At the LDA level, orthorhombic MnB4 (No. 71) (parallel spins) shows a net magnetic moment of 0.1 μB/atom.
At the r²SCAN level, orthorhombic InAl4Sb5 (No. 44) shows a formation energy of -0.3 eV/atom.
At the r²SCAN level, monoclinic Pd5Sn (No. 12) shows a volume of 16 Å³/atom.
According to MS-PBEl, Ti2Cr2N3 (I4/mmm) has a density of states within about 0.2 eV of the Fermi level of 0.586 states/eV per atom.
According to r²SCAN, Zn3GeO4 (P1) has a density of 4.924 g/cm³, a mean distance to the nearest neighbour of 1.840 Å, a lattice constant a of 4.955 Å, a lattice constant b of 4.966 Å and a lattice constant c of 5.196 Å.
When C22H18B2 (P21/c) is measured, the volume is 9.31 Å³/atom (108 K, diffraction). At the PET-OMat-S+D3(BJ) (machine-learned potential) level, monoclinic C22H18B2 (No. 14) (remark: doubtful: it relaxed to a cell whose proportions differ from the given one's by over 8%) shows a volume of 9 Å³/atom.
At the r2SCAN+D3(BJ)-ATM level, triclinic C17H22B10 (No. 2) (1 GPa) (remark: doubtful: the cell isn't fully relaxed) shows a computed smallest direct gap of 2.150 eV.
According to SevenNet-l3i5 (machine-learned potential), orthorhombic TiNb3CrN5 (No. 44) (remark: without LO-TO splitting) has a highest zone-center phonon frequency of 529 cm-1.
According to HSE, ZnInAsS (R3m) (on the lattice of CdInAsS) has a computed band gap of 0.6 eV.
According to optB86b-vdW, tetragonal LaPdAuSn2 (No. 129) (remark: doubtful: it includes the strain energy of another functional's geometry) has a formation energy of -0.8 eV/atom.
According to HSE, LuAsO4 (I41/amd) has a formation energy of -2.5 eV/atom.
According to PET-MAD-S 1.6 (machine-learned potential), MgHf3N4 (I4/mmm) (+0.75% uniaxial strain along [001]) has a volume of 11 Å³/atom.
According to WC, rhombohedral CdMoF6 (No. 148) (biaxially strained by -0.8% in the (0001) plane) has a volume of 14 Å³/atom.
At the AM05 level, trigonal Ba2CN2H2 (No. 164) shows an elastic Debye temperature of 188.1 K.
According to HSE12, orthorhombic Li5MnPt6 (No. 71) (cell parameters taken from Mg5MnPt6) has a computed band gap of 0.0 eV.
According to GGA-PBEsol, rhombohedral CdAl4Sb4Se (No. 160) has a mean electron effective mass of 0.10 m_e.
At the MACE-MPA-0 (machine-learned potential) level, PtCoO2 delafossite (-3% [1-100] uniaxial strain) shows an energy relative to the unstrained cell of 4.924 meV/atom and a uniaxial stress, positive in tension of -5.196 GPa.
In experiments on S (Fddd) at ambient pressure, the volume is 25.78 Å³/atom (diffraction). At the r2SCAN+rVV10 level, tetragonal S (No. 139) (2 GPa) shows a volume of 21 Å³/atom.
According to r²SCAN, Zr4Ga3Al (Pmm2) has a lattice constant a of 3.843 Å, a lattice constant b of 3.944 Å, a lattice constant c of 10.26 Å, a density of 6.416 g/cm³ and a mean distance to the nearest neighbour of 2.677 Å.
At the GGA-PBEsol level, rhombohedral Be2Zn3Se3Te2 (No. 160) (1 GPa) shows a mean electron effective mass of 0.14 m_e.
According to MACE-MPA-0 (machine-learned potential), rhombohedral RbK4AuAs2 (No. 166) has a formation energy of -0.4 eV/atom.
At the HSE level, rhombohedral Pd2NiSb4 (No. 166) (remark: doubtful: it includes the strain energy of another functional's geometry) shows a formation energy of -0.3 eV/atom.
As measured, Mn3Sn (P63/mmc) has an ordered moment of 2.54 μB (single crystal, for Mn, single-crystal neutron diffraction at 300 K). According to r2SCAN+rVV10, cubic Mn3Sn (No. 221) (remark: not the ground state) has a density of states within about 0.2 eV of the Fermi level of 1.069 states/eV per atom, a mean Fermi velocity of 3.254 10⁵ m/s, a spin polarisation near the Fermi level of -63.33 % and a largest spin moment on one atom of 3.700 μB.
At the GGA-PBEsol level, trigonal NaGaW2O8 (No. 164) shows a bulk modulus of 51 GPa.
At the MS1 level, monoclinic B2S2O9 (No. 5) (3 GPa) shows a hole mass (harmonic mean over directions) of 2.461 m_e.
At the GGA-PBEsol level, hexagonal BaNi2Si (No. 194) shows a bulk modulus of 80 GPa.
At the rev-vdW-DF2 level, SrScAg2Ga2 (P-3m1) shows a density of states within about 0.2 eV of the Fermi level of 0.527 states/eV per atom.
According to r2SCAN+rVV10, monoclinic ZrS2O8 (No. 12) has a computed band gap of 3.8 eV.
According to GGA-PBEsol, tetragonal NaHg2GaS4 (No. 121) has a volume of 24 Å³/atom.
At the rev-vdW-DF2 level, tetragonal Pd5Cu3 (No. 123) (remark: doubtful: it includes the strain energy of another functional's geometry) shows a formation energy of -0.1 eV/atom.
According to GGA-PBEsol, orthorhombic In2Al3As4Sb (No. 44) has a volume of 26 Å³/atom.
According to HSEsol, tetragonal Al5PAs2Sb2 (No. 119) has a computed smallest direct gap of 1.438 eV and a hole mass (harmonic mean over directions) of 0.242 m_e.